Calculated properties

monoclinic Rb2Ba4S5 (space group P2/m) by r2SCAN+rVV10 → formation energy -2.03 eV/atom
Co2Th3Te4 (space group I-42d) by PBE → formation energy -0.88 eV/atom
tetragonal CdB2S4 (space group I-4) by PBE → formation energy -0.43 eV/atom
tetragonal LaMnCuGa2 (space group I-4m2) by r2SCAN → formation energy -0.45 eV/atom
Mo2O3 (space group Fddd) by r2SCAN+U → formation energy -1.82 eV/atom
Na2CaGd2O5 (space group Cmcm) by PBE → formation energy -2.75 eV/atom
tetragonal Li2SrSnO4 (space group I-42m) by r2SCAN → formation energy -2.26 eV/atom
La3HgN (space group Pm-3m) by PBE → formation energy -0.78 eV/atom
NaIr4CdSi4 (space group P4/mmm) by r2SCAN → formation energy -0.57 eV/atom
Cs14Cu11O13 (space group P1) by r2SCAN → formation energy -1.06 eV/atom
triclinic LiCoNbVO6 (space group P1) by r2SCAN+U → formation energy -2.41 eV/atom
Cu2O (space group Pn-3m) by r2SCAN → formation energy -0.49 eV/atom; vs experiment: formation enthalpy -168.6 kJ/mol (cubic)
monoclinic FePS (space group P21/c) by r2SCAN → formation energy -0.46 eV/atom
orthorhombic Gd3Pt4Si4 (space group Immm) by r2SCAN → formation energy -1.18 eV/atom
Hg2Nb2O7 (space group Fd-3m) by r2SCAN → formation energy -2.00 eV/atom
trigonal potassium hexafluoropalladate(IV) (K2PdF6) (space group P-3m1) by r2SCAN+rVV10 → formation energy -2.37 eV/atom; vs experiment: formation enthalpy -2040 kJ/mol (at 298 K, by solution calorimetry)
tetragonal Mn5B3 (space group I4/mcm) by PBE → formation energy -0.38 eV/atom
trigonal Sc2Al4O9 (space group P-3c1) by r2SCAN → formation energy -3.38 eV/atom
trigonal SrBe2P2 (space group P-3m1) by HSE06 → formation energy -0.77 eV/atom
tetragonal Li2HgO2 (space group I4/mmm) by HSE06 → formation energy -1.40 eV/atom
GdO(OH) (space group Pnma) by r2SCAN → formation energy -2.68 eV/atom
tetragonal Ga2GeSe (space group P-4m2) by r2SCAN → formation energy -0.34 eV/atom
2H-WTe2 (space group P63/mmc) by r2SCAN+rVV10 → formation energy -0.07 eV/atom; vs experiment: WTe2 (Pmn21): formation enthalpy -38 kJ/mol, or -0.131 eV/atom (single crystal, 298.15 K, fluorine combustion calorimetry)
tetragonal KCrSe (space group P4/nmm) by r2SCAN → formation energy -0.75 eV/atom
LiScSe2 (space group P2/m) by r2SCAN+rVV10 → formation energy -1.81 eV/atom
pyrochlore Y2Ti2O7 (space group Fd-3m) by r2SCAN → formation energy -3.65 eV/atom; vs experiment: formation enthalpy -3874 kJ/mol (298 K)
Ba3Lu4O9 (space group C2/m) by HSE06 → formation energy -3.19 eV/atom
monoclinic Li2Ca5B2N6 (space group C2) by r2SCAN → formation energy -1.13 eV/atom
orthorhombic antimony trioxide (Sb2O3) (space group Pnma) by PBE → formation energy -1.28 eV/atom; vs experiment: Sb2O3 (phase not stated): formation enthalpy -164.9 kcal/mol (298 K)
orthorhombic CuVO3 (space group Pnma) by r2SCAN+rVV10 → formation energy -1.95 eV/atom
triclinic Na2Ag2F13 (space group P1) by r2SCAN → formation energy -1.31 eV/atom
hexagonal La2Al2I (space group P63/mmc) by r2SCAN → formation energy -0.94 eV/atom